Computed values

DFT-r2SCAN gives TbTa4C5 in R-3m a volume per atom of 11.9 Å3/atom.
r2SCAN+rVV10 gives rhombohedral TaThN3 in R-3c, #167 a volume per atom of 13.0 Å3/atom.
DFT-r2SCAN gives TiMoSi in P-62m a volume per atom of 15.0 Å3/atom.
DFT-r2SCAN predicts that tetragonal GaMg2ScY2 in P4/mmm, #123 has a volume per atom of 24.4 Å3/atom.
r2SCAN+rVV10 predicts that Na2SiAs2 in Ibam has a volume per atom of 23.5 Å3/atom.
r2SCAN+rVV10 predicts that Al4As2O9 in Pbam has a volume per atom of 11.2 Å3/atom.
r2SCAN+rVV10 gives rhombohedral AlInSb2 in R3m, #160 a volume per atom of 31.8 Å3/atom.
DFT-r2SCAN gives trigonal MgBaK3Si in P-3m1, #164 a volume per atom of 55.4 Å3/atom.
DFT-r2SCAN predicts that monoclinic RhSi2P2 in C2/c, #15 has a volume per atom of 16.6 Å3/atom.
DFT-PBE gives CaPtSn in F-43m a volume per atom of 25.0 Å3/atom.
DFT-r2SCAN predicts that tetragonal Ag2RuMgSc in I4mm, #107 has a volume per atom of 17.2 Å3/atom.
DFT-r2SCAN gives RbAu3Ga2 in Pnma a volume per atom of 22.2 Å3/atom. In the lab, it shows a volume of 21.82 Å³/atom (293 K, diffraction).
DFT-r2SCAN predicts that hexagonal Pb2FeZr6 in P-62m, #189 has a volume per atom of 22.1 Å3/atom.
DFT-r2SCAN predicts that rhombohedral rubidium tantalate in R3m, #160 has a volume per atom of 13.3 Å3/atom. Experimentally, RbTaO3 (C2/m) has a volume of 16.53 Å³/atom (diffraction).
DFT-r2SCAN gives orthorhombic strontium digallide in Imma, #74 a volume per atom of 23.4 Å3/atom.
DFT-r2SCAN predicts that orthorhombic GaPdNa in Pnma, #62 has a volume per atom of 18.7 Å3/atom.